When a sheet of In8Te2Se5S is calculated with HSE06@PBE, the calculated minimum direct band gap is 2.273 eV.
When LaYFe2O6 [P4/mmm] is calculated with GGA-PBE, the formation enthalpy is -2.29 eV atom⁻¹.
When ruthenium monosilicide (RuSi) [P-6m2] is calculated with GGA-PBE, the lowest ω_opt(Γ) (< 0 if imaginary) is 270.9 cm⁻¹.
When sodium ferrite (NaFeO2) [C2/m] is calculated with AM05, the largest local magnetic moment (spin contribution) is 3.778 μ_B. In the lab, NaFeO2 (β, Pna21) shows an ordered moment of 4.2 μB (for Fe, 290 K).
We ran HSE on GaBNP [P3m1] (5 GPa) and found that its calculated electronic band gap is 1.49 eV.
We ran r²SCAN on α-GeTe [R3m] (-1.6% biaxial strain in the (11-20) plane) and found that its lowest ω_opt(Γ) (< 0 if imaginary) is 94.00 cm⁻¹.
We ran GGA-PBE on ordered Mg0.8Zn0.2O [C2/m] and found that its electron effective mass m* is 0.32 m₀.
When Cu2Au2TeSe [Amm2] is calculated with GGA-PBE (remark: doubtful), the lattice parameter a is 6.817 Å and the c-axis length is 8.818 Å.
When lanthanum aluminium oxide (LaAlO3) [I4/mcm] is calculated with LDA, the formation enthalpy is -3.73 eV atom⁻¹. In the lab, LaAlO3 (perovskite, R-3c) shows a formation enthalpy of -1801.6 kJ/mol, or -3.7345 eV/atom (298 K).
We ran WC on LaLuY2O6 [Pm] (-3% uniaxial strain along [010], other dimensions held) and found that its calculated minimum direct band gap is 3.813 eV.
When ordered Hf0.5Zr0.5N [P4/mmm] (lattice fixed to that of HfTiN2) is calculated with GGA-PBE, the mean nearest-neighbor separation is 2.204 Å and the average distance from the Zr site to its 6 nearest neighbors is 2.208 Å.
When cadmium monoxide (CdO) [P42/mnm] is calculated with WC, the V/N is 17.0 Å³/atom. As measured, CdO (Fm-3m) has a volume of 12.94 Å³/atom (diffraction).
We ran r²SCAN on Zr2CrN [P63/mmc] and found that its net spin moment is 0.55 μB/atom.
We ran vdW-DF on Cu2GeHfO4 [P-3m1] and found that its calculated electronic band gap is 0.00 eV.
When beta-stannous sulfide [Cmcm] (uniaxially strained by +1.2% along [001]) is calculated with rev-vdW-DF2, the V/N is 24.2 Å³/atom. Experimentally, unstrained SnS (Pnma) has a volume of 24.19 Å³/atom (diffraction).
We ran PBE+U on Gd2Ni3Si5 [Ibam] and found that its formation enthalpy is -0.77 eV atom⁻¹.